Simulation summary

Formula; Space group; System; Functional; Remark; Result; experiment
V3S2Te4; P3m1, No. 156; -; HSE06; doubtful: it includes the strain energy of another functional's geometry; ΔHf -0.58 eV atom⁻¹; -
Sc3HfZn4; P4/mmm, No. 123; -; r²SCAN+SOC; -; DOS near EF (about ±0.2 eV) 0.752 states/eV per atom; -
Li14MnCuO9; P3, No. 143; biaxially strained by +1% in the (0001) plane; PBEsol; -; magnetization M 0.16 μ_B/atom; -
orthorhombic Cu3Ge; -; biaxially strained by +1% in the (001) plane; r²SCAN; -; volume 12.5 A^3/atom; -
V5Ta; P-62m, No. 189; -; SevenNet-0 (machine-learned potential); -; volume 14.6 A^3/atom; -
VCu; P4/mmm, No. 123; -; PBEsol; -; θD^el 359.6 K; -
SrAg2GeS4; Pmn21, No. 31; biaxially strained by +1.5% in the (100) plane; PET-OMat-S+D3(BJ) (machine-learned potential); doubtful: it relaxed to a cell whose proportions differ from the given one's by over 8%; volume 23.6 A^3/atom; -
pyrite-type ZnO2; -; uniaxially strained by +1% along [110]; PBEsol; -; volume 9.7 A^3/atom; -
K4Zn4As2BiSb; I4mm; -; PBEsol; -; bulk modulus K 26 GPa; -
C4F6; R-3m; +2% biaxial strain in the (0001) plane; r²SCAN+D3(BJ); -; "E_strained − E_unstrained 0.505 meV per atom; average in-plane normal stress (+ tensile, − compressive) 0.285 GPa"; -
CrPt2; I4/mmm, No. 139; -; rSCAN; -; "DOS near EF (about ±0.4 eV) 0.664 states/eV per atom; largest single-site spin moment (m_max) 2.954 Bohr magnetons"; -
MnFeGe; P63/mmc, No. 194; pressurized to 3 GPa; PBEsol; -; change in cell volume -1.412 %; -
C2Cl2FNS; P212121; -; HSE06+D3; -; d_max from Cl to its first coordination shell 1.749 Å; -
Na3Cu3P2S8; P1, No. 1; -; PET-OMat-S (machine-learned potential); -; bulk modulus K 42 GPa; -
CuAlTe2; P42/m; -; PBEsol; -; "mean clamped-ion dielectric constant 7.588; static refractive index n(0) averaged over directions 2.755"; CuAlTe2 (chalcopyrite, I-42d): refractive index = 3.3
Sc3Pt4Zn2; C2/m, No. 12; -; PBEsol; -; lowest zone-centre optic mode frequency (negative when imaginary) 47.59 cm^-1; -
MgLa2CoAu; P4/mmm, No. 123; -; AM05; -; ΔHf -0.15 eV atom⁻¹; -
Nb5Se4; I4/m, No. 87; -; TASK; -; DOS near EF (about ±0.2 eV) 0.489 states/eV per atom; -
Ba2SbTaO6; R-3, No. 148; pressurized to 6 GPa; PET-OMAD-S (machine-learned potential); -; lowest zone-centre optic mode frequency (negative when imaginary) -37.83 cm^-1; -
Pt4NiAg; P4/mmm, No. 123; AFM, alternating (110) planes; optB86b-vdW+SOC; -; magnetization M 0.00 μ_B/atom; -
C52H32N6; P-1, No. 2; pressurized to 1 GPa; SevenNet-0+D3(BJ) (machine-learned potential); -; volume 9.4 A^3/atom; C52H32N6 (P-1) at ambient pressure: volume = 10.63 Å³/atom (295 K, diffraction)
CoIrNi2Si4; Pmm2; -; PBEsol; -; "DOS near EF (about ±0.2 eV) 0.331 states/eV per atom; spin polarisation in the vicinity of the Fermi level -15.27 %; largest single-site spin moment (m_max) 0.237 Bohr magnetons"; -
ZnAl2Se2S2; P-4, No. 81; -; HSE06; -; volume 22.6 A^3/atom; -
LaZn2In; Cmcm, No. 63; -; OFR2; doubtful: it includes the strain energy of another functional's geometry; ΔHf -0.47 eV atom⁻¹; -